tetragonal Ca<sub>2</sub>IrZnC (P4/mmm); HSE06; volume: 20 Å³ per atom
L10 VPt, +2% biaxial strain in the (001) plane; r²SCAN-L; volume: 15 Å³ per atom [experimental value: unstrained VPt (P4/mmm): volume = 14.08 Å³/atom (diffraction)]
ReMoS4 (Amm2); optB88-vdW; formation energy: -0.8 eV per atom
tetragonal AlMo<sub>4</sub> (I4/m); PET-MAD-S 1.6 (machine-learned potential); lowest optical phonon at the zone centre (negative if imaginary): 163.6 cm⁻¹
orthorhombic beryllium silicon nitride (Pna2<sub>1</sub>), at 10 GPa; DD-PBE0; theoretical smallest direct gap: 7.288 eV
PbAg2SiSTe3 (Cm); HSE06; formation energy: -0.3 eV per atom
tetragonal Ir<sub>2</sub>InGe (P4/mmm); HSE06; bulk modulus: 216 GPa
AuScS2 (R-3m); r2SCAN; lowest optical phonon at the zone centre (negative if imaginary): 76.62 cm⁻¹; lattice thermal conductivity across the c axis at 300 K: 6.978 W/(m K)